First-principles data

The (100) surface of InGaS3 in C2/m (8.0 Å film) was studied in r²SCAN, where its calculated lowest direct band-gap energy E$_{dir}$ equals 2.155 eV. In the lab, bulk InGaS3 (P61) shows a band gap of 2.73 eV (imaging spectroscopic ellipsometry).
Within AM05, tetragonal Li$_2$ClF in #123 is found to have a calculated lowest direct band-gap energy E$_{dir}$ of 6.593 eV.
Within PBE0@PBE, the (0001) alpha-gallium oxide surface (6.7 Å film) is found to have a calculated lowest direct band-gap energy E$_{dir}$ of 5.747 eV. Experiment gives bulk Ga2O3 (α (corundum), R-3c) a smallest direct gap of 5.3 eV.
cubic cesium hexafluoroaluminate was studied in r²SCAN, where its calculated lowest direct band-gap energy E$_{dir}$ equals 7.395 eV.